Simulation summary

crystal, symmetry, case, experiment, functional, remark, result
ZnGeO2, "Cmc21, #36", -, -, rev-vdW-DF2, -, volume per atom 11.9 Å³ per atom
K2SbNbO6, "Fm-3m, #225", -, -, PBEsol, -, static k value 22.2
In2GaP3, "Cmc21, #36", -, -, PBE, -, theoretical direct band gap 0.807 eV
Na2O, Fm-3m, -1.2% uniaxial strain along [111], unstrained Na2O (Fm-3m): volume = 14.25 Å³/atom (diffraction), PET-OMat-S+D3(BJ) (machine-learned potential), -, volume per atom 13.7 Å³ per atom
lead zirconate titanate 50/50, "P4mm, #99", -, -, PBEsol, -, density 7.967 g cm⁻³; nearest-neighbor distance averaged over all atoms 2.035 Å; lattice parameter a 5.628 Å; cell parameter along the c axis 4.273 Å; shortest interatomic distance involving Pb 2.518 Å
Cu3Au-type Pt3Sn, -, -1.5% (110) biaxial strain, -, PBEsol, -, theoretical energy band gap 0.00 eV
Li2SbNbO6, R-3, +2% uniaxial strain along [11-20], -, PW91, doubtful: it includes the strain energy of another functional's geometry, strain energy E_s -0.066 meV/atom
Hg2MgZn3Se6, P1, P1 order with 43% unlike pairs, -, PBE, -, volume per atom 26.7 Å³ per atom
W3MoSe7Te, P3m1, +3% uniaxial strain along [1-100], -, GFN1-xTB (tight binding), -, volume per atom 19.5 Å³ per atom
TiHf2NbO8, "Pmmm, #47", +1.2% (100) biaxial strain, -, SCAN, -, maximum site-projected spin moment 0.391 Bohr magnetons
24R-carborundum, "R3m, #160", -, "SiC (F-43m): formation enthalpy = -0.379 eV per atom (give or take 0.033, at 298 K)", vdW-DF-C09, -, ΔE_f -0.26 eV/atom
alpha-quartz silicon(IV) oxide, "P3221, #154", uniaxial strain ∥ [0001]: -1.2%, -, BKS (force field), -, strain energy E_s 0.603 meV/atom; tension-positive uniaxial stress -1.260 GPa